PBE+D3 predicts that tetragonal MoSi₂ has a ΔE_f of -0.63 eV/atom. When it is measured, the formation enthalpy is -137.1 kJ/mol (298 K, combustion calorimetry).

revPBE predicts that K2AgIn3Se6 (space group C2/c) has a ΔE_f of -0.75 eV/atom.

PBE predicts that paraelectric SbSI (space group Pnma) has a ΔE_f of -0.32 eV/atom. Experimentally, SbSI (phase not stated) has a formation enthalpy of -25.4 kcal/mol (vapour pressure measurement).

revPBE+D3 gives matlockite-type SrClF (space group P4/nmm) a ΔE_f of -3.38 eV/atom.

vdW-DF-cx gives CdMoTeO6 (space group P-421m) a ΔE_f of -1.57 eV/atom.

PBE predicts that inverse Heusler GaCoFe₂ has a ΔE_f of -0.14 eV/atom.

PBEsol gives alpha-MoO₃ a ΔE_f of -1.95 eV/atom. In experiments on it, the formation enthalpy is -745.3 kJ/mol, or -1.931 eV/atom (298 K, Kubaschewski thermochemical tables).

rev-vdW-DF2 predicts that Cs3Bi2I6Cl3 (space group P-3m1) has a ΔE_f of -1.20 eV/atom.